SnAuBa (P63/mmc)
functional: HSE06
volume: 32.6 Å³/atom

Zn2MgO3 (I4/mmm)
functional: BLYP+D3(BJ)
volume: 9.7 Å³/atom

CdPb2SSe2 (P-3m1)
functional: LDA
volume: 24.5 Å³/atom

VMgO3 (Cmcm), (100) biaxial strain, ε = -0.8%
functional: PET-OMat-S (machine-learned potential)
volume: 14.3 Å³/atom
experiment: unstrained VMgO3 (Cmmm): volume 13.88 Å³/atom (diffraction)

half-Heusler ScNiSb (F-43m)
functional: PET-OMAD-S (machine-learned potential)
volume: 18.3 Å³/atom

Hg2Cd2MgSe5 (I-4m2), uniaxial [110] strain of -2.4%
functional: PBEsol
volume: 27.9 Å³/atom

HgTeS2 (C2/m)
functional: rVV10
volume: 26.0 Å³/atom

BaMg2SeS2 (Immm), +1.5% uniaxial strain along [001]
functional: LDA
volume: 23.1 Å³/atom

FeCoPt2 (P4/mmm)
functional: r2SCAN
volume: 13.7 Å³/atom

Sn3Pb3S4Se2 (P3m1), uniaxial [0001] strain of +1%
functional: PET-OMat-S (machine-learned potential)
volume: 27.1 Å³/atom

Na2LiInCl6 (R3)
functional: PBEsol
volume: 25.2 Å³/atom

Mo2ReSSe5 (Cm), -1.6% biaxial strain in the (001) plane
functional: r2SCAN+rVV10
volume: 19.6 Å³/atom

TaTi2Si2 (P4/mbm)
functional: MS-PBEl
volume: 15.3 Å³/atom

CrTa5 (C2/m), uniaxial [001] strain of +1%
functional: r2SCAN+rVV10
volume: 16.9 Å³/atom

In4GeSb2Te (I-42m)
functional: PBEsol
volume: 33.5 Å³/atom

IrGe (P63/mmc)
functional: LDA
volume: 15.7 Å³/atom
experiment: IrGe (Pnma): volume 15.37 Å³/atom (diffraction)

Li2CuSn (F-43m)
functional: PET-MAD-S 1.6 (machine-learned potential)
volume: 15.2 Å³/atom
experiment: volume 15.49 Å³/atom (diffraction)

Al4Ga3InP8 (R3m)
functional: PET-OMat-S (machine-learned potential)
volume: 21.5 Å³/atom

CoAg2Ba2O2Se2 (I4/mmm)
functional: r2SCAN
remark: doubtful: it relaxed to a cell whose proportions differ from the given one's by over 8%
volume: 19.9 Å³/atom
experiment: volume 19.85 Å³/atom (298 K, diffraction)

Sc2S2Te (Immm)
functional: r2SCAN
volume: 25.3 Å³/atom

SnZnSeO6 (P312)
functional: PBEsol+D3
volume: 11.1 Å³/atom

Au2RhSc (P4/mmm)
functional: optB88-vdW
volume: 16.9 Å³/atom

Al2Ga3AsSb4 (Imm2), uniaxial [010] strain of -1.5%
functional: HSE06
volume: 27.6 Å³/atom

ZnIn5 (Cmmm)
functional: MACE-MPA-0 (machine-learned potential)
remark: doubtful: it relaxed to a cell whose proportions differ from the given one's by over 8%
volume: 25.3 Å³/atom

Mo3Sb (Pm-3n)
functional: PBEsol
volume: 16.2 Å³/atom

Zn3LaSi (I4mm)
functional: WC
volume: 18.0 Å³/atom

InB4NAs4 (R3m)
functional: MACE-MPA-0 (machine-learned potential)
volume: 14.4 Å³/atom

HfPS (P4/nmm)
functional: r2SCAN
volume: 16.6 Å³/atom

CsCl-type RuV
functional: SCAN
volume: 13.3 Å³/atom
experiment: volume 13.50 Å³/atom (diffraction)

VTe2 (P-6m2), +1% biaxial strain in the (0001) plane
functional: r2SCAN+rVV10
volume: 27.4 Å³/atom
experiment: unstrained VTe2 (C2/m): volume 24.47 Å³/atom (diffraction)

rutile GeO2 (P42/mnm), -0.8% uniaxial strain along [001]
functional: LDA
volume: 9.4 Å³/atom
experiment: unstrained GeO2 (P42/mnm): volume 9.20 Å³/atom (diffraction)

β-W, uniaxial [110] strain of +0.5%
functional: r2SCAN
volume: 16.2 Å³/atom
experiment: unstrained W (Pm-3n): volume 16.42 Å³/atom (diffraction)